DFT results

MgY2SnO6 [R-3] | DFT-PBEsol | calculated min. direct gap: 4.189 eV
InSbGeTe4 [R3m] | SCAN (remark: doubtful: it includes the strain energy of another functional's geometry) | heat of formation: -0.15 eV atom⁻¹
TaMo5 [Cmmm], +2% biaxial strain in the (001) plane | DFT-r2SCAN | density of states within about 0.2 eV of the Fermi energy: 0.491 states/eV per atom | avg. in-plane stress (+ = tension): 7.644 GPa
GaBNP [P3m1], at 6 gigapascals | DFT-PBEsol | V/N: 11.3 Å³/atom
CuAu-I-type MnPd, +3% uniaxial deformation along [001], cell otherwise fixed | DFT-r2SCAN | mean nearest-neighbour distance: 2.746 Å | minimum first-shell coordination distance d_min of Pd: 2.746 Å | maximum first-shell Pd–neighbour separation r_max: 2.892 Å
ordered Mg0.5Hg0.5Te [P-4m2], -0.5% (001) biaxial strain | PET-OMat-S+D3(BJ) (machine-learned potential) | V/N: 33.9 Å³/atom
Ta2VMo3 [P4/mmm] | DFT-HSE06 | density of states within about 0.2 eV of the Fermi energy: 0.644 states/eV per atom
MgZnSi [F-43m] | DFT-PBEsol | B_0: 71 GPa
S [C2221], +0.75% biaxial strain in the (001) plane | HSE06+D3 | V/N: 28.3 Å³/atom [measured: unstrained S (Fddd): volume 25.52 Å³/atom (diffraction)]
LuScB2O6 [R-3], uniaxial strain ∥ [0001]: -1% | PET-OMat-S (machine-learned potential) | strain energy per atom: 0.462 meV atom⁻¹ | stress along the uniaxial loading direction (positive for tension): -1.344 GPa
La6N4SeS [C2/m] | MACE-MPA-0 (machine-learned potential) (remark: without LO-TO splitting) | highest Γ-point phonon frequency: 317 1/cm
IrRe3 [Pm-3m] | WC | calculated E_gap: 0.00 eV